Computed values

We ran r²SCAN+D3(BJ) on LaHAt2 (R3m, No. 160) and found that its elastic constant C13 is 7.07 GPa, its elastic constant C33 is 29.78 GPa, its elastic constant C44 is 6.55 GPa and its Poisson's ratio (Hill average) is 0.249.

When MgCu2SiS4 (I-42m, No. 121) is calculated with LDA, the lowest optical phonon at the zone centre (negative if imaginary) is 77.82 cm⁻¹.

When MgAl2Se4 (P-42m, No. 111) (P222 configuration) is calculated with BEEF-vdW, the volume is 26.1 Å³ per atom.

We ran LDA on Fe3Cu (P63/mmc) and found that its formation energy is 0.11 eV per atom.

When RuGa2 (Fddd, No. 70) ((001) in-plane biaxial strain of -0.5%) is calculated with HSE, the lattice constant a is 4.702 Å, the lattice constant b is 8.132 Å, the lattice constant c is 8.708 Å, the density is 9.595 g/cm³, the mean distance to the nearest neighbour is 2.559 Å and the shortest distance from Ga to its first shell of neighbours is 2.559 Å. In the lab, RuGa2 (orthorhombic TiSi2 type, Fddd) shows a = 8.19, c = 8.712 Å (ceramic, powder XRD, on the paper's own axes).

We ran MS1 on EuCuSBr (P4/nmm, No. 129) and found that its computed band gap is 0.00 eV.

When CoIrNiAl (Pmmm, No. 47) is calculated with PBEsol+DMFT, the largest lasting moment of a d shell in the paramagnet is 0.710 μB, the largest instantaneous moment of a d shell is 1.567 μB and the mass enhancement of the quasiparticles is 1.750.

We ran HSE on NaP3O8 (C2/m) and found that its formation energy is -2.19 eV per atom.

When TaRh2 (Cmmm) is calculated with PET-MAD-S 1.6 (machine-learned potential), the volume is 14.9 Å³ per atom.

When Pd5PbAs (P4/mmm, No. 123) ((001) in-plane biaxial strain of -2.4%) is calculated with LDA (remark: doubtful), the density of states within about 0.2 eV of the Fermi level is 0.336 states/eV per atom and the energy relative to the unstrained cell is 12.86 meV/atom.

We ran HSE on ordered HgSe0.8Te0.2 (Immm, No. 71) (same cell size and shape as Sn5Se4Te) and found that its computed band gap is 0.00 eV.

We ran GGA-PBEsol on LiAgC2 (P-6m2, No. 187) ((0001) in-plane biaxial strain of +3%) and found that its hole mass (harmonic mean over directions) is 1.375 m_e, its energy relative to the unstrained cell is 2.811 meV/atom and its mean in-plane stress, positive in tension is 1.449 GPa.